Simulation summary

HSEsol run on Bi1 Sb3 Te6 (Cm), 2D sheet, 2-layer finished: calculated bandgap = 0.63 eV; vs measured: bulk Bi1 Sb3 Te6 (alloy, R-3m): band gap = 0.17 eV (FTIR absorption edge)
DFT-LDA run on AlNbN2Br2 (Pm) finished: calculated bandgap = 0.91 eV
GGA-PBEsol run on calcium phosphide Ca2P (R-3m), (10-11)-oriented surface, thickness t = 3.5 Å finished: calculated bandgap = 0.00 eV
PBE+D3(BJ) run on GaAl4P5 (R3m), (11-20) surface, 7.8 Å film finished: calculated bandgap = 1.41 eV
TPSS run on rocksalt rubidium hydride (110) surface, thickness t = 8.4 Å finished: calculated bandgap = 2.51 eV; vs measured: bulk RbH (Fm-3m): optical gap = 4.91 eV (at an unstated temperature, by optical transmission)
HSE06@PBE run on indium gallium aluminum arsenide InGa2Al3As6 (Cm), (010)-oriented surface, thickness t = 18.3 Å finished: calculated bandgap = 1.50 eV
HSE06 hybrid DFT run on B2 TiZn (110) surface (Pm-3m), thickness t = 10.9 Å (remark: doubtful: the step to a band edge, which was taken from another method's bands, may not hold here) finished: calculated bandgap = 0.00 eV
GGA-PBEsol run on Ga2AlInS6 (R3) finished: calculated bandgap = 1.04 eV
DFT-LDA run on Al2 C1 Te1 (11-20) surface (R3m), thickness t = 5.4 Å (remark: doubtful: the gap is so narrow that the bands may be crossed or inverted) finished: calculated bandgap = 0.09 eV
revTPSS run on ordered Sn0.4Ge0.6Se0.4Te0.4S0.2 (Cm) finished: calculated bandgap = 0.20 eV
DFT-LDA run on CdSnAsP (I212121) (remark: doubtful: so small a gap may close between the k-points) finished: calculated bandgap = 0.05 eV
DFT-LDA run on PbCl2-type calcium difluoride (001) surface, thickness t = 13.9 Å finished: calculated bandgap = 6.63 eV; vs measured: bulk CaF2 (Fm-3m): band gap = 12.0 eV (approximate value)
optB88-vdW run on ordered Sn0.5Ge0.5 (110) surface (F-43m), 4.4 Å thick hydrogen-passivated film finished: calculated bandgap = 1.44 eV
PBE+D3(BJ) run on As1 Cl1 Ta1 (R3m), 2D sheet, 2-layer finished: calculated bandgap = 0.00 eV
GGA-PBEsol run on ordered CdS0.5Se0.5 (11-20) surface (R-3m), thickness t = 7.8 Å (remark: doubtful: the gap is so narrow that the bands may be crossed or inverted) finished: calculated bandgap = 0.11 eV
GGA-PBE run on C1 Hf2 N1 (11-20) surface (R-3m), thickness t = 4.8 Å finished: calculated bandgap = 0.00 eV
GGA-PBEsol run on zincblende aluminum monophosphide (110) surface (F-43m), thickness t = 7.7 Å finished: calculated bandgap = 1.30 eV; vs measured: bulk AlP (F-43m): band gap = 2.45 eV (300 K, indirect)
HSE06@PBE run on reidite (zirconium(IV) silicate) finished: calculated bandgap = 6.30 eV; vs measured: ZrSiO4 (I41/amd): band gap = 7.1 eV (estimate from synchrotron-excited luminescence spectra)
B3LYP run on bismuth niobium vanadium oxide Bi2NbVO8 (I-4m2) finished: calculated bandgap = 4.12 eV
WC run on HfPdBi (I4mm), (110) surface, 14.3 Å film finished: calculated bandgap = 0.00 eV
DFT-LDA run on ordered Al0.5Ga0.5As (Cm) finished: calculated bandgap = 0.74 eV
AM05 run on fcc metallic silver (111) surface, thickness t = 14.4 Å finished: calculated bandgap = 0.00 eV; vs measured: bulk Ag (Fm-3m): band gap = 0 eV (a metal, no gap)
HSE06@PBE run on c-boron nitride (110) surface, thickness t = 5.1 Å finished: calculated bandgap = 4.11 eV; vs measured: bulk BN (cubic, F-43m): band gap = 6.36 eV
GW (G0W0 from PBE) run on Cs2BrCl (Fm-3m) finished: calculated bandgap = 7.29 eV